Calculated properties

Within r2SCAN0, Mg2Ge2P3As (Pm) (-3% uniaxial strain along [001]) is found to have a volume per atom of 22.2 Å³/atom.
CaCuAuGeS4 (C2) was studied in DFT (PBEsol), where its volume per atom equals 20.3 Å³/atom.
SiCl₃ (R3̄) was studied in r2SCAN+D3(BJ), where its volume per atom equals 28.3 Å³/atom.
Within PET-OMat-S (machine-learned potential), TiZrCoSi₂ (C2/m) is found to have a volume per atom of 14.9 Å³/atom.
Within DFT (PBEsol), Mg₂Zn₃Se₄Te (Imm2) is found to have a volume per atom of 25.0 Å³/atom.
In2Si2O7 (C2/m) (-3% biaxial strain in the (010) plane) was studied in hybrid DFT (HSE06), where its volume per atom equals 11.7 Å³/atom. When unstrained In2Si2O7 (C2/m) is measured, the volume is 11.89 Å³/atom (300 K, diffraction).
Within PET-OMAD-S (machine-learned potential), SiO2 (P21/c) (-1.5% biaxial strain in the (100) plane) (remark: doubtful) is found to have a volume per atom of 16.0 Å³/atom. As measured, unstrained SiO2 (P3221) has a volume of 12.55 Å³/atom (diffraction).
Sc₆Sn₂C (P3̄m1) was studied in SevenNet-0 (machine-learned potential), where its volume per atom equals 20.5 Å³/atom.
TaCoNi (Cmcm) was studied in EAM (force field) (remark: doubtful: it relaxed to a cell whose proportions differ from the given one's by over 8%), where its volume per atom equals 13.1 Å³/atom.
Sc₂O₃ (P6₃/mmc) was studied in MACE-MPA-0+D3(BJ) (machine-learned potential), where its volume per atom equals 12.3 Å³/atom. Experiment gives Sc2O3 (Ia-3) a volume of 11.80 Å³/atom (diffraction).
Within DFT (PBEsol), Hf2RhHg3 (P4mm) is found to have a volume per atom of 19.5 Å³/atom.
Co₂Pt₃ (R3̄m) was studied in DFT (r2SCAN), where its volume per atom equals 13.9 Å³/atom.